Crystal  Space group  Theory  V/N [Å^3/atom]  experiment
CdCs2ClF3  Immm  SevenNet-l3i5 (machine-learned potential)  26.4  -
TiAl2  Cmmm  DFT (r2SCAN)  15.7  volume 16.09 Å³/atom (diffraction)
Pb2P2S7  C2  DFT-PBEsol  23.9  -
ordered MoS1.25Te0.25Se0.5  Pm  DFT (LDA)  18.5  -
Al3Rh2Ir  C2/m  PET-OMat-S (machine-learned potential)  13.6  -
ordered Si1.5Ge1.5N4  Pm  MACE-MPA-0+D3(BJ) (machine-learned potential)  11.4  -
ordered Cs0.25Rb0.75I0.5Br0.5  I4/mmm  vdW-DF  48.7  -
InGa3TeSeS2  P3m1  r²SCAN+D3(BJ)-ATM  25.8  -
CsRbSnBr6  F-43m  PET-OMAD-S (machine-learned potential)  34.2  -
Ti5VN6  C2/m  PET-OMat-S (machine-learned potential)  9.5  -
ordered Sn0.25Si0.25Ge0.5O2  P2/m  SevenNet-0 (machine-learned potential)  10.0  -
AlB2P3  Cmc21  vdW-DF2  15.4  -
Ir4Ni3PdGe3Si5  Pm  DFT (r2SCAN)  14.1  -
rock-salt InN  Fm-3m  GFN1-xTB (tight binding)  14.3  InN (P63mc): volume 15.39 Å³/atom (diffraction)
ordered SnSe1.25S0.75  Cm  SevenNet-l3i5 (machine-learned potential)  27.0  -
hcp copper  -  DFT (r2SCAN)  11.5  Cu (Fm-3m): volume 11.49 Å³/atom (180 K, diffraction)
AlGaScN3  P3m1  DFT-PBE  9.9  -
Sn8AuPd  C222  DFT (r2SCAN)  24.8  -
NiZr2  I4/mcm  PET-OMat-S (machine-learned potential)  18.5  volume 18.47 Å³/atom (diffraction)
CuAg2Co  P4mm  EAM (force field)  14.5  -
A15 PbNb3  -  DFT (r2SCAN)  19.1  volume 18.96 Å³/atom (diffraction)
Na2PtH4  I4/mmm  MACE-MPA-0 (machine-learned potential)  13.5  volume 13.49 Å³/atom (diffraction)
Sr2PdPt3  R-3m  DFT (r2SCAN)  20.1  -
Ru3Mo  Fm-3m  DFT-PBE  14.7  -
CdK4As2  R-3m  DFT-PBEsol  37.4  volume 38.42 Å³/atom (diffraction)
KRb2AsCl6  Fm-3m  DFT-PBEsol  31.1  -
Pd2Co2N  P4/mmm  DFT-PBE  12.1  -
MoSSe  Cm  PBE+D3(BJ)  18.5  -
ordered InGa0.5Al0.5O3  R3  DFT-PBE  11.0  -
Pd12Th3Hf  P-3m1  DFT-PBEsol  17.3  -
BaSrZrPbO6  P42/mmc  MACE-MPA-0 (machine-learned potential)  15.6  -
ordered BiSbSe1.5S1.5  Cm  PET-MAD-S 1.6+D3(BJ) (machine-learned potential)  26.5  -